{"compound": "C3 Ge1 Ta4", "space_group": "P-43m, no. 215", "method": "r²SCAN+rVV10", "volume [Å³/atom]": 16}
{"compound": "Au1 Bi6 Ga3 In2", "space_group": "P3m1, no. 156", "method": "r²SCAN", "near-Fermi-level density of states (DOS, window half-width ≈ 0.4 eV) [states/eV per atom]": 0.284}
{"compound": "Ge1 Ta1", "space_group": "R-3m, no. 166", "method": "rev-vdW-DF2", "volume [Å³/atom]": 19}
{"compound": "K1 O3 Rb1 Sn2", "space_group": "R-3m, no. 166", "method": "LDA", "volume [Å³/atom]": 21}
{"compound": "Nb3VSe8", "space_group": "P3m1", "method": "GGA-PBE", "net magnetic moment μ [μ_B/atom]": 0.1}
{"compound": "cubic AlLaO3", "space_group": "Pm-3m", "system": "+3% uniaxial strain along [110], other dimensions held", "measured": "unstrained AlLaO3 (R-3c): band gap 5.6 eV (single crystal, optical measurement)", "method": "GW (G0W0 from PBE)", "theoretical band gap [eV]": 4.5}
{"compound": "Sb2S2Te", "space_group": "I4/mmm", "system": "at 4.5 GPa", "method": "PET-MAD-S 1.6 (machine-learned potential)", "volume [Å³/atom]": 24}
{"compound": "As1 Li1 Pb1", "space_group": "P42/mmc, no. 131", "method": "PET-MAD-S 1.6 (machine-learned potential)", "remark": "without LO-TO splitting", "ω_max(Γ) [cm^-1]": 545}
{"compound": "In2O3", "space_group": "P-4m2", "method": "r²SCAN", "total energy with respect to the Ia-3 structure [meV per atom]": 391.8}
{"compound": "titanium orthosilicate (TiSiO4)", "space_group": "F-43m, no. 216", "method": "PBE+U", "lowest zone-center optical phonon frequency (negative if imaginary) [cm^-1]": -43.12}
{"compound": "Hf2TiNb3N6", "space_group": "P3m1", "system": "+3% uniaxial strain along [11-20]", "method": "LDA", "volume [Å³/atom]": 11}
{"compound": "Mg4 N4 Zr1", "space_group": "P-43m, no. 215", "method": "TPSS", "remark": "without LO-TO splitting", "ω_max(Γ) [cm^-1]": 654}